{"formula": "Nb3GeO6", "sg": "P6322", "case": "biaxially strained by +0.8% in the (0001) plane", "xc": "optPBE-vdW", "V/N [Å3/atom]": 13.7}
{"formula": "AlTi3", "sg": "Pm-3n", "observed": "AlTi3 (P63/mmc): bulk modulus 113 GPa", "xc": "PBEsol", "bulk modulus B0 [GPa]": 119}